First-principles data

According to SevenNet-l3i5 (machine-learned potential), Ti₄CP₂ (P6̄2m) (remark: without LO-TO splitting) has a highest zone-center phonon frequency of 574 cm⁻¹.

Measurements on PdO (P42/mmc) find a highest zone-centre phonon of 651 cm⁻¹ (single crystal, polarized Raman scattering). According to LDA, tetragonal PdO (P4₂/mmc) (remark: without LO-TO splitting) has a highest zone-center phonon frequency of 633 cm⁻¹.

According to GGA-PBE, InSc₂N₃ (Immm) (at 6 GPa) (remark: without LO-TO splitting) has a highest zone-center phonon frequency of 554 cm⁻¹.

According to MACE-MPA-0 (machine-learned potential), Sc₃LuO₆ (R3) (remark: without LO-TO splitting) has a highest zone-center phonon frequency of 608 cm⁻¹.

Measurements on unstrained PdRb2C2 (P-3m1) find a highest zone-centre phonon of 1842 cm⁻¹ (powder, Raman). At the GGA-PBE level, PdRb₂C₂ (P3̄m1) (+1.5% biaxial strain parallel to (0001), zero out-of-plane strain) (remark: without LO-TO splitting) shows a highest zone-center phonon frequency of 1821 cm⁻¹.

At the MACE-MPA-0 (machine-learned potential) level, RuTaO₄ (P2₁/c) (remark: without LO-TO splitting) shows a highest zone-center phonon frequency of 693 cm⁻¹.

According to GGA-PBEsol, Nb₃Ta (Pm3̄n) (remark: without LO-TO splitting) has a highest zone-center phonon frequency of 240 cm⁻¹.

According to Tersoff (force field), Ge₅Si (P3m1) (+1% (0001) biaxial strain) (remark: without LO-TO splitting) has a highest zone-center phonon frequency of 421 cm⁻¹.

At the LDA level, SnZrTe₄ (P3̄m1) (remark: without LO-TO splitting) shows a highest zone-center phonon frequency of 215 cm⁻¹.

At the PBE+D3(BJ) level, In₂CaSi₂ (P4mm) (remark: without LO-TO splitting) shows a highest zone-center phonon frequency of 335 cm⁻¹.

According to PET-OMAD-S (machine-learned potential), B₂NP (P3m1) (remark: without LO-TO splitting) has a highest zone-center phonon frequency of 964 cm⁻¹.

At the GGA-PBE level, BaNa2S2 (P-3m1) (remark: without LO-TO splitting) shows a highest zone-center phonon frequency of 217 cm⁻¹.

At the PET-MAD-S 1.6 (machine-learned potential) level, Ta₂F (Fmmm) (remark: without LO-TO splitting) shows a highest zone-center phonon frequency of 472 cm⁻¹.

According to GGA-PBEsol, LuCsF₄ (R3̄m) (lattice parameters set to RbLuF₄ values) (remark: without LO-TO splitting) has a highest zone-center phonon frequency of 535 cm⁻¹.

In the lab, LiCl (Fm-3m) shows a highest zone-centre phonon of 201 cm⁻¹ (film, far-infrared transmission). According to GGA-PBE, rock-salt LiCl (remark: without LO-TO splitting) has a highest zone-center phonon frequency of 169 cm⁻¹.

According to MACE-MPA-0 (machine-learned potential), W₂Ca₃O₉ (R3̄c) (remark: without LO-TO splitting) has a highest zone-center phonon frequency of 815 cm⁻¹.